First-principles data

Calculations on C$_{7}$H$_{8}$N$_{4}$Te [P2$_{1}$] with HSE06+D3(BJ) (remark: doubtful) yield a hole mass (harmonic mean over directions) of 4.919 m_e.

With mBJ, we obtain for the scandium aluminum nitride Sc$_{7}$AlN$_{8}$ [Imm2] (under 8 GPa pressure) a computed band gap of 1.62 eV.

With PBEsol, we obtain for intermetallic YAu$_{2}$GaAl [P4/nmm] (+1.6% biaxial strain in (001), no Poisson relaxation) a density of states within about 0.2 eV of the Fermi level of 0.488 states/eV per atom and a mean in-plane stress, positive in tension of 3.404 GPa.

Calculations on intermetallic CoNi$_{4}$Al$_{5}$ [P3m1] (under 2 GPa pressure) with r2SCAN yield a lattice constant a of 2.694 Å, a lattice constant c of 19.70 Å, a density of 5.749 g/cm³ and a mean distance to the nearest neighbour of 2.420 Å.

Calculations on the magnesium mercury sulfide MgHgS$_{2}$ [Pmc2$_{1}$] with PBEsol yield a hole mass (harmonic mean over directions) of 0.466 m_e, a shear modulus (Hill average) of 16.33 GPa, a Young's modulus (Hill average) of 44.83 GPa, a Poisson's ratio (Hill average) of 0.372 and a longitudinal speed of sound in a polycrystal of 4.000 km/s.

Calculations on intermetallic Sc$_{6}$Ru$_{3}$Rh$_{2}$ [Immm] with HSE06 yield an energy of formation of -0.83 eV per atom.

Calculations on scheelite-type potassium pertechnetate (+1.6% biaxial strain parallel to (001)) with PBEsol yield an energy relative to the unstrained cell of 0.593 meV/atom and a mean in-plane stress, positive in tension of 0.534 GPa.

With PBEsol, we obtain for L12 TiCo3 [Pm-3m] a density of 8.315 g/cm³.

Calculations on the iron aluminum germanide Fe$_{5}$Al$_{4}$Ge [P4/mmm] with r2SCAN (remark: doubtful; without LO-TO splitting) yield a top optical phonon of 374 cm⁻¹.

With EAM (force field), we obtain for intermetallic TaMoCo$_{5}$Pt [C2] a bulk modulus of 175 GPa.

With LDA, we obtain for intermetallic Zr$_{3}$Au$_{2}$In [P4/mmm] (+2% axial strain in the [001] direction) a volume of 19.2 Å³ per atom.

With SevenNet-l3i5 (machine-learned potential), we obtain for the strontium tantalum oxide Sr$_{6}$TaO$_{8}$ [Fm$\bar{3}$m] (-3% biaxial strain in (001), no Poisson relaxation) an energy relative to the unstrained cell of 18.94 meV/atom and a mean in-plane stress, positive in tension of -6.098 GPa.

With DD-r²SCANH, we obtain for Cs2H2Te [C2/c] (+2% biaxial strain in the (010) plane, other dimensions held) a computed band gap of 4.63 eV.

Calculations on the tungsten manganese telluride WMn$_{3}$Te$_{8}$ [R$\bar{3}$m] with optB88-vdW yield a net moment of 0.79 μB per atom.

When C16F8I2 (P21/c) at ambient pressure is measured, the volume is 15.33 Å³/atom (123 K, diffraction). With r²SCAN+D3(BJ), we obtain for C$_{16}$F$_{8}$I$_{2}$ [P2$_{1}$/c] (under 2 GPa pressure) a volume of 13.3 Å³ per atom.

Calculations on Pt$_{5}$Se$_{9}$Te [Cm] (-2.4% axial strain in the [001] direction) with GAM yield a computed band gap of 0.00 eV.

With AK13, we obtain for CaIn$_{2}$GeO$_{6}$ [R$\bar{3}$] a mean electron mass of 0.47 electron masses.

Calculations on the tin zinc telluride SnZnTe$_{2}$ [P3m1] with rev-vdW-DF2 yield a lattice constant a of 4.316 Å, a lattice constant c of 16.66 Å, a density of 5.427 g/cm³ and a mean distance to the nearest neighbour of 2.733 Å.

Calculations on Sc$_{5}$AsTe$_{4}$ [Immm] with SCAN+rVV10 yield a volume of 24.2 Å³ per atom.

Calculations on MgPt2Ni [P4/mmm] (spins alternating (001) planes) with PBEsol yield a volume of 13.9 Å³ per atom.

Calculations on vanadium-gallium [P6$_{3}$/mmc] with LDA yield a volume of 12.9 Å³ per atom.

Calculations on La2Ni4CuSi3 [P-4m2] with LDA (remark: doubtful: it includes the strain energy of another functional's geometry) yield an energy of formation of -0.66 eV per atom.

With MACE-MPA-0 (machine-learned potential), we obtain for Cu$_{2}$TiS$_{2}$Te [Imm2] (remark: without LO-TO splitting) a top optical phonon of 365 cm⁻¹.

With r2SCAN, we obtain for Cs$_{4}$KCuO$_{2}$S [P4/mmm] a bulk modulus of 23 GPa.

With LDA, we obtain for a 2D sheet of NbSe$_{2}$Cl$_{2}$ (uniaxial strain of +2% in the sheet plane, transverse to the shortest primitive vector) a mean electron mass of 1.52 electron masses.

With r2SCAN, we obtain for the beryllium mercury zinc telluride BeHg$_{2}$ZnTe$_{4}$ [R3m] a hole mass (harmonic mean over directions) of 0.140 m_e.

With r2SCAN, we obtain for HgZn3S2Se2 [R3m] a hole mass (harmonic mean over directions) of 0.304 m_e.

With PBEsol, we obtain for HgZnTe2 [P3m1] an energy of formation of -0.24 eV per atom.

With PBEsol, we obtain for Mg4SSe2Te [Pmm2] (at 2 GPa) a volume of 25.7 Å³ per atom.

With MACE-MPA-0 (machine-learned potential), we obtain for the magnesium yttrium gallium oxide MgY$_{2}$GaO [P4/mmm] an energy of formation of -1.45 eV per atom.

With PBEsol, we obtain for Zr6AuSn [Pm-3] (remark: without LO-TO splitting) a top optical phonon of 257 cm⁻¹.

As measured, unstrained C10H6Se2 (P-1) has a volume of 12.25 Å³/atom (298 K, diffraction). Calculations on C$_{10}$H$_{6}$Se$_{2}$ [P$\bar{1}$] (+2% biaxial strain parallel to (001)) with PET-OMat-S+D3(BJ) (machine-learned potential) yield a volume of 12.0 Å³ per atom.